DFT results

We ran r2SCAN on Ga6As3P2Sb in Cm and found that its formation energy is -0.3 eV/atom. We ran PBEsol on Ag2SeO4 in Fddd (remark: doubtful: it relaxed to a cell whose proportions differ from the given one's by over 8%) and found that its volume is 15 Å³/atom. When it is measured, the volume is 14.60 Å³/atom (diffraction). When BaAlP₂O₈ in #164 is calculated with HSE06, the density of states within about 0.4 eV of the Fermi level is 0.431 states/eV per atom. We ran PBEsol+DMFT on 3R-NbS₂ and found that its largest lasting moment of a d shell in the paramagnet is 0.252 μB, its largest instantaneous moment of a d shell is 1.690 μB and its mass enhancement of the quasiparticles is 1.177. We ran r²SCAN+rVV10 on Pt2SSe3 in Pm (remark: doubtful: the gap is so narrow that the bands may be crossed or inverted) and found that its calculated band gap is 0.1 eV. We ran EV93 on the Zn_Ga defect in Co₃GaAl₃ in #166 (1 in 4) and found that its density of states within about 0.4 eV of the Fermi level is 0.492 states/eV per atom, its spin polarisation near the Fermi level is 16.35 %, its net spin moment of the cell is 3.061 μB and its largest spin moment on one atom is 0.287 μB. When the (100) surface of Pd₇InSb₂ in #139 (6.0 Å film) is calculated with PBEsol, the work function is 4.5 eV. When the Hᵢ (q = 0) defect in ZrPd₅Ag₂ in #139 (32-atom cell) is calculated with r²SCAN+D3(BJ), the density of states within about 0.4 eV of the Fermi level is 0.325 states/eV per atom. We ran r2SCAN on Ti₂Ru₃Ga in #164 and found that its volume is 14 Å³/atom. When a 2D form of WMoSe₂Te₂ in #12 (2 layers) is calculated with LDA, the electron affinity is 3.6 eV. When a (110)-cut slab of In₂Te (about 12 Å thick, with Ag for the outermost In) is calculated with PBEsol (remark: doubtful), the work function is 4.4 eV. When In₃Ga₅C₆ in #6 is calculated with r2SCAN, the mean distance from Ga to its 3 nearest neighbours is 2.078 Å. When the (010) surface of ScZnSn in #62 (6.4 Å film) is calculated with r2SCAN, the mean distance to the nearest neighbour is 2.809 Å, the distance between the film's outermost nuclei is 4.839 Å and the shortest distance between two atoms is 2.689 Å. We ran HSE06 on Pt₂AgGe in #12 and found that its calculated band gap is 0.0 eV. When the (001) surface of NbVSi in Pnma (7.9 Å film) is calculated with r2SCAN, the surface energy is 2.9 J/m2. When the In_Zn defect in pyrite-type ZnO₂ (1 in 16) is calculated with LDA, the net spin moment of the cell is 1 μB and the largest spin moment on one atom is 0.334 μB. We ran TM on the (100) surface of In₅PAs₂Sb₂ in #119 (8.8 Å film) and found that its ionization potential is 4.6 eV. We ran MS-B86bl on the (100) surface of Y₅SiSe₅ in #12 (18.2 Å film) and found that its density of states within about 0.2 eV of the Fermi level is 0.290 states/eV per atom. When the Au_Ni defect (site 2 of 2) in Ni₆InSn in #187 (1 in 18) is calculated with r²SCAN-L (remark: doubtful: it includes the strain energy of another functional's geometry), the substitution energy is 0.4 eV. When SrAlSi₂ in #164 is calculated with LDA, the density of states within about 0.4 eV of the Fermi level is 0.214 states/eV per atom. When the V_Ta (q = 0) defect (9-fold site) in Ta₂Si in #62 (24-atom cell) is calculated with AM05, the density of states within about 0.4 eV of the Fermi level is 0.402 states/eV per atom. We ran r2SCAN on Ca₃Hg₂As₃P in #8 and found that its density is 6.065 g/cm³, its mean distance to the nearest neighbour is 2.729 Å, its lattice constant a is 15.64 Å, its lattice constant b is 4.354 Å, its lattice constant c is 6.777 Å and its β of the conventional cell is 112.8 °. We ran r²SCAN+SOC on La₂Fe₂GeSi in #99 and found that its density of states within about 0.4 eV of the Fermi level is 0.826 states/eV per atom. When the (110) surface of HfZrMoIr in #216 (11.5 Å film) is calculated with PBEsol, the work function is 4.3 eV.